Calculated properties

At the PBEsol level, AuI (P42/ncm) shows an atomic volume of 31.3 Å3/atom. Experiment gives AuI (P42/ncm) a volume of 32.48 Å³/atom (diffraction).
According to optB88-vdW, zinc-blende ZnS (F-43m, #216) has an atomic volume of 20.1 Å3/atom. In the lab, it shows a volume of 19.84 Å³/atom (diffraction).
According to PBEsol, pyrite FeS2 (Pa-3) has an atomic volume of 12.6 Å3/atom. Experimentally, it has a volume of 13.25 Å³/atom (diffraction).
According to PBE, RbFeMo2O8 (P-3m1, #164) has a highest vibrational frequency at Γ including longitudinal-transverse optical splitting of 933 cm^-1.
According to r²SCAN+D4, rock-salt AgCl has a C33 of 76.4 GPa, a C44 of 5.1 GPa and a C66 of 5.1 GPa. Experimentally, AgCl (Fm-3m) has a C44 of 6.24 GPa (NaCl type, single crystal, 300 K, adiabatic).
According to r²SCAN+rVV10, Ti3SiC2 MAX phase has a magnetic moment of 0.00 Bohr magnetons per atom.
According to PBEsol, orthorhombic Ag2SO4 has a calculated smallest valence-to-conduction band separation at the same k-point of 1.37 eV.
At the PBEsol level, double perovskite Ba2EuSbO6 shows a lattice parameter a of 8.477 Å. Measurements on Ba2EuSbO6 (Fm-3m) find a = 8.489 Å.
According to HSEsol, pyrite-type MnTe2 (Pa-3, #205) has an atomic volume of 27.3 Å3/atom. Experimentally, it has a volume of 27.89 Å³/atom (diffraction).
At the vdW-DF3-opt2 level, cubic perovskite KNiF3 shows a μ_spin(Ni) of 1.51 Bohr magnetons. As measured, KNiF3 (Pm-3m) has an ordered moment of 2.2 μB (cubic, for Ni, 4.2 K).
According to revTPSS, NbCo3 (P6_3mc, #186) has a μ_spin(Nb) of 0.26 Bohr magnetons and a μ_spin(Co) of 1.46 Bohr magnetons.
At the G0W0 from r²SCAN, plus r²SCAN's shift by spin-orbit coupling level, CsYTe3O8 (R-3, #148) (geometry: r2SCAN) shows a calculated band gap of 5.32 eV.
According to BEEF-vdW, calcite-type MnCO3 has a μ_spin(Mn) of 4.28 Bohr magnetons. In experiments on it, the ordered moment is 5 μB (calcite, for Mn).
At the AM05 level, BaMn2As2 (I4/mmm) shows a calculated band gap of 0.00 eV. In experiments on BaMn2As2 (I4/mmm), the band gap is 0.86 eV (single crystal, infrared transmission).
At the BEEF-vdW level, SrB4O7 (Pmn2_1, #31) shows a formation enthalpy of -2.58 eV per atom. Experimentally, it has a formation enthalpy of -3332.6 kJ/mol (orthorhombic, 298 K).
At the r²SCAN+rVV10 level, rock-salt CeN shows a μ_spin(Ce) of 0.56 Bohr magnetons.
According to MS2, ZrI3 (Pmmn, #59) has a lattice parameter a of 6.672 Å, a b-axis length of 13.250 Å and a c-axis length of 7.666 Å. As measured, ZrI3 (Pmmn) has a = 6.679, b = 12.594, c = 7.292 Å (293 K, diffraction, on the paper's own axes).
According to vdW-DF-cx, alpha-ThSi2-type LaSi2 (I4_1/amd, #141) has a calculated band gap of 0.00 eV. When it is measured, the band gap is 0 eV (a metal, no gap).
At the revPBE+D3 level, CeNi2Al3 (P6/mmm, #191) shows a lattice parameter a of 5.194 Å and a c-axis length of 3.990 Å. Measurements on CeNi2Al3 (P6/mmm) find a = 5.329, c = 4.052 Å (polycrystal, powder X-ray diffraction).
According to HSEsol, KIO4 (I4_1/a, #88) has a static dielectric constant κ of 5.8. Measurements on it find a static permittivity of 5.09 (scheelite structure, polycrystal, 298 K).
At the PBE level, scheelite SrWO4 shows a high-frequency relative permittivity of 3.45.
According to HSE06, corrected for spin-orbit coupling, K2ZnSn2Se6 (P4/ncc, #130) has a calculated smallest valence-to-conduction band separation at the same k-point of 2.53 eV.
At the HSE06+D3 level, inverse spinel MgFe2O4 (Imma, #74) (remark: D3 may have made this false; in the model cell's axes, which needn't be the real crystal's) shows a C11 of 325 GPa, a C12 of 111 GPa, a C13 of 146 GPa, a C33 of 282 GPa, a C44 of 104 GPa and a C66 of 64.8 GPa.
According to LDA, corundum-type Ti2O3 (R-3c, #167) has an atomic volume of 9.9 Å3/atom. In experiments on it, the volume is 10.44 Å³/atom (diffraction).